Calculations on NiAs-type NiS (+2% axial strain along [11̄00] at fixed cross-section) with PBEsol (remark: without LO-TO splitting) yield a highest Γ-point phonon frequency of 281 1/cm. When unstrained NiS (R3m) is measured, the highest zone-centre phonon is 370 cm⁻¹ (Raman). Calculations on C₂Nb₃V (P3m1) with r2SCAN (remark: without LO-TO splitting) yield a highest Γ-point phonon frequency of 631 1/cm. Calculations on 2H-WSSe (P63mc) (+4.5% shear strain between [1-100] and [11-20]) with PBE+D3(BJ) (remark: without LO-TO splitting) yield a highest Γ-point phonon frequency of 417 1/cm. When WSSe (Janus 2H-type monolayer, P3m1) is measured, the highest zone-centre phonon is 423 cm⁻¹ (monolayer, 10 K, Raman). Calculations on InTe (P6₃/mmc) (in the InSe lattice) with r²SCAN+D3(BJ) (remark: without LO-TO splitting) yield a highest Γ-point phonon frequency of 243 1/cm. With SevenNet-0 (machine-learned potential), we obtain for Na5FBr4 (I4/mmm) (remark: without LO-TO splitting) a highest Γ-point phonon frequency of 209 1/cm. Calculations on LuSiTi (P4/nmm) with MACE-MPA-0 (machine-learned potential) (remark: without LO-TO splitting) yield a highest Γ-point phonon frequency of 296 1/cm. Calculations on GaBP2 (P3m1) with PBEsol (remark: without LO-TO splitting) yield a highest Γ-point phonon frequency of 727 1/cm. With PET-MAD-S 1.6 (machine-learned potential), we obtain for In2Al5As7 (I-4m2) (remark: without LO-TO splitting) a highest Γ-point phonon frequency of 384 1/cm. Calculations on alpha-Bi₂Se₃ ((0001) biaxial strain, ε = +3%) with LDA (remark: without LO-TO splitting) yield a highest Γ-point phonon frequency of 170 1/cm. Experiment gives unstrained Bi2Se3 (R-3m) a highest zone-centre phonon of 177.7 cm⁻¹ (4 K, Raman scattering). Calculations on a 2D sheet of GaS (biaxial in-plane strain ε = -3%) with PBEsol (remark: without LO-TO splitting) yield a highest Γ-point phonon frequency of 391 1/cm. With LDA, we obtain for GePtZr (F4̄3m) (remark: without LO-TO splitting) a highest Γ-point phonon frequency of 218 1/cm. Calculations on CuLiS (P6₃/mmc) ((0001) biaxial strain, ε = +3%) with r2SCAN (remark: without LO-TO splitting) yield a highest Γ-point phonon frequency of 355 1/cm. Calculations on TaRuCN (R3m) with SevenNet-l3i5 (machine-learned potential) (remark: without LO-TO splitting) yield a highest Γ-point phonon frequency of 672 1/cm. With MACE-MPA-0 (machine-learned potential), we obtain for Sc8YInN10 (P-1) (remark: without LO-TO splitting) a highest Γ-point phonon frequency of 623 1/cm. Calculations on Pb2TiSnO6 (P4/mmm) with MACE-MPA-0 (machine-learned potential) (remark: without LO-TO splitting) yield a highest Γ-point phonon frequency of 704 1/cm. With PBE, we obtain for Ge₅Si₃ (P3m1) ((0001) biaxial strain, ε = +1.5%) (remark: without LO-TO splitting) a highest Γ-point phonon frequency of 386 1/cm.